PET-OMat-S (machine-learned potential) predicts that ScZn2Ga in Cmcm has a Voigt–Reuss–Hill shear modulus of 45.91 GPa, an isotropic Young's modulus in the Voigt–Reuss–Hill (VRH) scheme of 115.7 GPa, a Hill-averaged Poisson ratio of 0.260, a longitudinal sound velocity vl (polycrystalline) of 4.860 km/s, a polycrystalline transverse sound velocity of 2.768 km/s and a Debye temperature from elastic constants of 356.2 K.

DFT (r2SCAN) gives Ti4CoNi3 in P-1 (P-1 site ordering, fraction of unlike pairs = 50%) a ΔEf of -0.4 eV atom⁻¹.

rev-vdW-DF2 gives PbS in Cmcm (remark: doubtful) a me* of 0.17 m0. Measurements on PbS (halite, Fm-3m) find an electron mass of 0.16 m_e.

r2SCANh predicts that C4MnNO5 in C2/c has a calculated band-gap energy of 3.2 eV.

DFT (r2SCAN) predicts that Ti2CrPt in Ama2 (remark: not the ground state; doubtful) has a theoretical density of 9.393 g/cm³, a ⟨dNN⟩ of 2.525 Å, a lattice parameter along the a axis of 5.016 Å, a cell length b of 6.946 Å, a c of 6.958 Å and an average Cr-site bond length (14 nearest neighbors) of 2.874 Å.

DFT-PBEsol gives Si6CSn4Ge in P1 (-0.5% biaxial strain in the (010) plane) a calculated band-gap energy of 0.0 eV.

PET-OMat-S (machine-learned potential) gives MnPt3 in P4/mmm (remark: not the ground state) an average volume per atom of 14 Å^3/atom. When MnPt3 (Pm-3m) is measured, the volume is 14.80 Å³/atom (diffraction).

GW (G0W0@PBE) predicts that GaAl2P3 in P3m1 (+0.8% uniaxial strain along [0001]) has a calculated band-gap energy of 2.2 eV.

HSE06+D3 predicts that C2H4S2 in Pna21 has an average volume per atom of 15 Å^3/atom.

rVV10 gives C2H6O6 in P21/c (remark: without LO-TO splitting) an ω_max(Γ) of 3006 1/cm. Measurements on C2H6O6 (P21/c) find a highest zone-centre phonon of 3498 cm⁻¹ (295 K, polarized infrared reflectance).

DFT (r2SCAN) gives B2 WMo in Pm-3m (-1% biaxial strain in the (001) plane) a theoretical density of 14.87 g/cm³, a ⟨dNN⟩ of 2.728 Å, a shortest center-to-vertex distance in the W coordination polyhedron of 2.728 Å, a longest W–neighbour distance in the first coordination sphere of 2.728 Å and a strain perpendicular to the (001) plane of 0.740 %.

hybrid DFT (HSE06) predicts that Cs2Rb2Mg4Sb3As in I4mm has a bulk modulus B0 of 19 GPa.

hybrid DFT (HSE06) predicts that Sn4Ge2Se3Te3 in P2/m ((001) in-plane biaxial strain of -0.5%) has a calculated band-gap energy of 0.0 eV.

MACE-MPA-0 (machine-learned potential) gives SrTlO6I in P312 an average volume per atom of 16 Å^3/atom.

HSE12s predicts that Mg2LaSi2 in P4/mmm has an electronic density of states near the Fermi level (within about 0.2 eV) of 0.257 states/eV per atom.

MACE-MPA-0 (machine-learned potential) predicts that NiCo4Pd in P3m1 has an average volume per atom of 12 Å^3/atom.

PBEsol+D3(BJ) gives C4H8I4Sn in P-421c ((110) in-plane biaxial strain of +0.5%) a calculated band-gap energy of 3.0 eV.

GW (G0W0@r2SCAN) predicts that PbHg2STe2 in Imm2 has a calculated minimum direct band gap of 1.209 eV.

MS-B86bl predicts that In4Sn4Bi3Sb in P-43m (1 GPa) (remark: doubtful) has an electronic density of states near the Fermi level (within about 0.4 eV) of 0.322 states/eV per atom.

MACE-MPA-0 (machine-learned potential) predicts that Sc3In3HfSe8 in R-3m has a lowest q = 0 optical phonon frequency ν_opt (minus sign if imaginary) of 35.14 1/cm.

EAM (force field) gives MoCo5Pt6 in Immm a Voigt–Reuss–Hill shear modulus of 64.26 GPa, an isotropic Young's modulus in the Voigt–Reuss–Hill (VRH) scheme of 176.7 GPa, a Hill-averaged Poisson ratio of 0.375, a longitudinal sound velocity vl (polycrystalline) of 4.445 km/s, a polycrystalline transverse sound velocity of 1.990 km/s and a Debye temperature from elastic constants of 282.0 K.

DFT-PBEsol gives CoPtPd2 in Pmmm a net magnetization of 0.8 μ_B/atom.

DFT (r2SCAN) gives alpha-Ta3Ge ((001) in-plane biaxial strain of +3%) an average volume per atom of 18 Å^3/atom.

PBEsol+SOC predicts that CeIrAl4Ga2 in P4/mmm (remark: doubtful: the average over energy may be far from the value at the Fermi level itself, and can even change the other way) has an electronic density of states near the Fermi level (within about 0.2 eV) of 1.038 states/eV per atom.

PBE0 gives PbSnBeSe3 in P21/m a calculated minimum direct band gap of 2.420 eV.

DFT-PBEsol gives Fe3Pt2 in P-3m1 a calculated band-gap energy of 0.0 eV.

DFT-PBEsol predicts that ZrTaGaC in P-6m2 (remark: doubtful) has an energy measured from that of the P-3m1 ordering with an unlike-pair fraction of 0% of 7.921 meV/atom.

r2SCAN+rVV10 predicts that SnC2N2Se2 in P-1 has a hole effective mass (harmonic mean over directions) of 0.640 m0.

SevenNet-l3i5 (machine-learned potential) gives Ti2Ni7 in C2/m a bulk modulus B0 of 198 GPa.

SevenNet-l3i5+D3(BJ) (machine-learned potential) gives C6H10N4O in P-1 (1 GPa) an average volume per atom of 9 Å^3/atom. In the lab, C6H10N4O (P-1) at ambient pressure shows a volume of 10.34 Å³/atom (123 K, diffraction).

DFT (r2SCAN) predicts that HfZrGa2 in C2 ((100) in-plane biaxial strain of -3%) has an average volume per atom of 18 Å^3/atom.

MACE-MPA-0 (machine-learned potential) gives gold monosulfide in Fm-3m (remark: doubtful: it includes the strain energy of another functional's geometry) a ΔEf of 0.2 eV atom⁻¹.